{"formula": "Cu3TaSe2S2", "sg": "Cmm2, No. 35", "xc": "r²SCAN", "mean atomic volume [Å^3/atom]": 21.7}
{"formula": "Li5CoNi2Si4", "sg": "P-3m1, No. 164", "xc": "r²SCAN", "enthalpy of formation [eV per atom]": -0.37}
{"formula": "KInF4", "sg": "Cmcm", "xc": "r²SCAN", "calculated smallest direct gap [eV]": 5.12}
{"formula": "NbIBr3", "sg": "P-1, No. 2", "xc": "r²SCAN", "magnetic moment [μB per atom]": 0.00}
{"formula": "NaHoO2", "sg": "R-3m, No. 166", "xc": "r²SCAN", "remark": "4f levels left out", "calculated band gap E_g [eV]": 5.05}
{"formula": "Bi2ONF", "sg": "Pnma, No. 62", "xc": "HSE06", "calculated smallest direct gap [eV]": 2.00}
{"formula": "CsLi2P", "sg": "Pmmn", "xc": "r²SCAN", "enthalpy of formation [eV per atom]": -0.65}
{"formula": "Lu2SnS4", "sg": "Fd-3m, No. 227", "xc": "r²SCAN", "calculated density [g/cm³]": 5.40, "energy above the convex hull of competing phases [meV per atom]": 76, "cohesive energy (E_coh) [eV per atom]": 5.12}
{"formula": "RbCuMnF6", "sg": "C2/c, No. 15", "xc": "r2SCAN+rVV10", "calculated smallest direct gap [eV]": 0.92}
{"formula": "Cs3PaO4", "sg": "Pmm2", "xc": "r²SCAN", "calculated density [g/cm³]": 5.92, "cohesive energy (E_coh) [eV per atom]": 5.02}
{"formula": "NaMgSc3F12", "sg": "P3, No. 143", "xc": "r²SCAN", "enthalpy of formation [eV per atom]": -3.96}
{"formula": "Cs4BaU3O12", "sg": "R-3m, No. 166", "xc": "r²SCAN", "calculated density [g/cm³]": 7.00, "energy above the convex hull of competing phases [meV per atom]": 66, "cohesive energy (E_coh) [eV per atom]": 5.72}
{"formula": "Li4PbO4", "sg": "P-43m, No. 215", "xc": "r²SCAN", "mean atomic volume [Å^3/atom]": 10.7, "measured": "Li4PbO4 (Cmcm): volume = 10.99 Å³/atom (diffraction)"}
{"formula": "Pd3TiTe6", "sg": "P-31c, No. 163", "xc": "the learned potential PET-MAD, at its own relaxed structure and not DFT's", "volume after relaxation with a machine learning potential [Å^3/atom]": 24.30, "MLFF-predicted E_form after MLFF relaxation [eV per atom]": -0.478, "formation energy with respect to competing phases, with relaxations and energies from the same ML interatomic potential [meV per atom]": 34}
{"formula": "ThFeCo4", "sg": "P-6m2, No. 187", "xc": "r²SCAN", "enthalpy of formation [eV per atom]": -0.05}
{"formula": "TlSrPbTaO6", "sg": "P21", "xc": "r²SCAN", "enthalpy of formation [eV per atom]": -2.23}